Simulation summary

At the DFT (PBE) level, NaNCO in R3m (+2.4% uniaxial strain along [0001]) (remark: without LO-TO splitting) shows a highest Γ-point phonon frequency of 2242 cm-1.
According to DFT-LDA, HfO2 (hafnium oxide) in P42/nmc (remark: without LO-TO splitting) has a highest Γ-point phonon frequency of 686 cm-1. Measurements on HfO2 (P21/c) find a highest zone-centre phonon of 773 cm⁻¹ (Raman scattering).
According to DFT (PBEsol), RuTeSe in Pmn21 (remark: without LO-TO splitting) has a highest Γ-point phonon frequency of 264 cm-1.
At the revPBE level, antiperovskite Sc3AlC in Pm-3m (remark: without LO-TO splitting) shows a highest Γ-point phonon frequency of 445 cm-1.